DFT results

compound; symmetry; case; method; remark; result; experiment
C2Co3Mg2Ni3; #115; under biaxial strain of +3% in the (001) plane, other dimensions fixed; LDA; -; "density of states within about 0.2 eV of the Fermi energy 0.659 states/eV per atom; elastic strain energy 28.68 meV/atom; half-trace of the in-plane stress tensor (compression negative) 13.81 GPa"; -
Al2BN4Sc; #8; fixed GaAl2BN4 cell; optB88-vdW; doubtful; hole effective mass mh* harmonically averaged over directions 0.948 m₀; -
AlBSb2; #160; -; PBE; -; "second-order elastic constant C44 36.11 GPa; Poisson's ratio (Voigt–Reuss–Hill average) 0.235; empirically estimated Vickers hardness 6.005 GPa; vL (polycrystal) 4.882 km/s; speed of sound (shear waves, polycrystal) 2.872 km/s; Debye temperature ΘD from the average sound velocity 327.5 K"; -
As2In3P; #25; -; MACE-MPA-0 (machine-learned potential); -; volume 28.6 Å³/atom; -
rocksalt FK; -; under 7.5 GPa pressure; GW (G₀W₀@PBE); -; calculated minimum direct band gap 10.69 eV; FK (rocksalt, Fm-3m) at ambient pressure: band gap = 10.7 eV
Pb2MgS2Se; P-3m1; +3% biaxial strain in the (0001) plane, other dimensions held; PBE0; -; calculated electronic band gap 1.76 eV; -
SiGe3; P-6m2; +1% uniaxial strain along [1-100]; MACE-MPA-0 (machine-learned potential); -; "elastic strain energy 0.823 meV/atom; axial stress under uniaxial loading (tensile positive) 1.161 GPa"; -
AlGaNP; #160; under 10 GPa pressure; PET-OMat-S (machine-learned potential); without LO-TO splitting; top zone-centre optical mode 558 cm-1; -
Al2C2Hf3Ti; #187; -; r²SCAN+rVV10; doubtful: it includes the strain energy of another functional's geometry; configurational energy (P3m1 ordering taken as zero) 0.046 meV/atom; -
MoS2Se2W; -; atomically thin sheet, +0.8% equibiaxial in-plane strain; HSE06; -; calculated minimum direct band gap 2.060 eV; -
In4Sb3Bi; Cm; -; PBEsol; -; volume 35.4 Å³/atom; -
ordered Sn0.25Si0.75; #160; -; RPBE; -; calculated electronic band gap 0.28 eV; -
Mg2Zn4S3Se3; P3m1; -; PET-MAD-S 1.6 (machine-learned potential); -; ΔEf -1.11 eV atom⁻¹; -
HgMgTe3Zn; #156; ε_biax = -3% in the (0001) plane; MACE-MPA-0 (machine-learned potential); without LO-TO splitting; top zone-centre optical mode 253 cm-1; -
Ge3N2O3; Cmc21; -; AM05; doubtful; hole effective mass mh* harmonically averaged over directions 1.004 m₀; -
FeO6Pb2Ta; #225; ε_biax = -2% in the (111) plane; PET-OMat-S (machine-learned potential); -; "elastic strain energy 11.60 meV/atom; half-trace of the in-plane stress tensor (compression negative) -7.353 GPa"; -
ordered In0.5Ga0.5Se; #160; -; PBEsol+D3(BJ); -; volume 25.6 Å³/atom; -
cubic O3SrTi; #221; under 2 GPa pressure; PBE0; -; calculated minimum direct band gap 4.378 eV; O3SrTi (cubic perovskite, Pm-3m) at ambient pressure: smallest direct gap = 3.75 eV (Γ-Γ)
AgPd2; #63; under 8 GPa pressure; EAM (force field); -; volume 14.7 Å³/atom; -
Pt2TaTe6; #12; -; r²SCAN+D3(BJ); -; volume 26.8 Å³/atom; -
WS2; -; sheet, -2% biaxial strain in its plane; PET-MAD-S 1.6 (machine-learned potential); without LO-TO splitting; top zone-centre optical mode 412 cm-1; -
B1 SeSr; -; -; PBE0@PBE; -; calculated minimum direct band gap 4.497 eV; smallest direct gap = 4.47 eV (NaCl type, single crystal, 2 K, direct gap at X point)
AlGa3In4N8; #156; ε_biax = -1.5% in the (11-20) plane; vdW-DF-cx; doubtful: the gap is so narrow that the bands may be crossed or inverted; calculated electronic band gap 0.11 eV; -
rhombohedral Bi2Se3; #166; -; LDA; -; volume 27.3 Å³/atom; volume = 28.38 Å³/atom (diffraction)